monoclinic Cd2ZnHgS4 (Pm), 1/1 superlattice by PBEsol -> atomic volume 23.5 Å³ per atom
TiMo (Pmmm), 1 + 1 superlattice by PET-OMAD-S (machine-learned potential) -> atomic volume 15.7 Å³ per atom
hexagonal Cs2MnCdBr6 (P-6m2), 2/2 superlattice by SOGGA (remark: not the ground state) -> atomic volume 32.3 Å³ per atom
trigonal ScAlTe2 (P-3m1), 4/4 superlattice by PBEsol -> atomic volume 24.7 Å³ per atom
tetragonal NiPdB (P4/mbm), 1/1 superlattice by r2SCAN -> atomic volume 10.2 Å³ per atom
Sr2CuO3 (Immm) by HSE06 -> atomic volume 14.5 Å³ per atom [experiment: volume = 14.54 Å³/atom (diffraction)]
tetragonal ScCu2Ag2Sn (P-4m2), 2/2 superlattice by r2SCAN -> atomic volume 17.3 Å³ per atom
A15 V3Sn by PBEsol -> atomic volume 14.7 Å³ per atom [experiment: volume = 15.23 Å³/atom (diffraction)]
monoclinic ordered Hf0.5Ti0.5Nb2 (C2/m), 2/2 superlattice by HISS (remark: doubtful: this method may have relaxed the cell to another structure than the given one) -> atomic volume 18.7 Å³ per atom
rhombohedral Ca2SiGeO6 (R-3m), 2/2 superlattice by SCAN -> atomic volume 9.7 Å³ per atom
hexagonal MnCdSe2 (P-6m2), 2/2 superlattice by r2SCAN (remark: not the ground state) -> atomic volume 21.8 Å³ per atom
delafossite CuAlO2 (R-3m) by PBEsol -> atomic volume 9.9 Å³ per atom [experiment: volume = 10.04 Å³/atom (diffraction)]
hexagonal CrAs2 (P6_3/mmc) by MACE-MPA-0 (machine-learned potential) (remark: doubtful: it relaxed to a cell whose proportions differ from the given one's by over 8%) -> atomic volume 16.5 Å³ per atom
W2BC2 (Imm2) by PET-MAD-S 1.6 (machine-learned potential) -> atomic volume 9.3 Å³ per atom
tetragonal ScSF (P4/nmm) by PET-MAD-S 1.6 (machine-learned potential) -> atomic volume 13.8 Å³ per atom
hexagonal NaBC (P6_3/mmc) by WC -> atomic volume 9.5 Å³ per atom
MoPt2-type VNi2 by HSE12s -> atomic volume 10.9 Å³ per atom [experiment: volume = 11.57 Å³/atom (diffraction)]
L12 NbIr3 by optPBE-vdW -> atomic volume 15.3 Å³ per atom [experiment: volume = 14.75 Å³/atom (diffraction)]
rhombohedral BaLi2Ga (R-3m) by PBEsol -> atomic volume 25.9 Å³ per atom
monoclinic SrCaPd2Ga (C2), 1/1 superlattice by PET-OMat-S (machine-learned potential) -> atomic volume 23.5 Å³ per atom
rhombohedral Mg2ZrTiO6 (R3), 1/1 superlattice by r2SCAN -> atomic volume 10.8 Å³ per atom
tetragonal AgGa3As2Se2 (P-4m2) by PET-MAD-S 1.6 (machine-learned potential) -> atomic volume 23.9 Å³ per atom
orthorhombic ScNiGa (Imma) by r2SCAN+rVV10 -> atomic volume 14.9 Å³ per atom
tetragonal Ba4PbP (P4/mmm) by PET-OMat-S (machine-learned potential) -> atomic volume 44.6 Å³ per atom
bct Sn (I4/mmm) by r2SCAN-L -> atomic volume 27.7 Å³ per atom [experiment: volume = 29.51 Å³/atom (diffraction)]
tetragonal Rh6IrPt (P4/mmm), 1/1 superlattice by PET-MAD-S 1.6 (machine-learned potential) -> atomic volume 14.0 Å³ per atom
Cr2Ir2CoNi (Pm), 1 + 1 superlattice by PBEsol -> atomic volume 11.8 Å³ per atom
trigonal Sc3Sb2Te (P-3m1) by PBEsol -> atomic volume 24.5 Å³ per atom
rhombohedral CsLaS2 (R-3m) by PET-OMat-S (machine-learned potential) -> atomic volume 33.1 Å³ per atom
SrRhNiBi2 (P4/nmm) by SevenNet-l3i5 (machine-learned potential) -> atomic volume 23.7 Å³ per atom
monoclinic Nb2S3 (P2_1/m) by r2SCAN -> atomic volume 18.2 Å³ per atom
tetragonal GeP by WC -> atomic volume 17.6 Å³ per atom [experiment: GeP (C2/m): volume = 20.75 Å³/atom (90 K, diffraction)]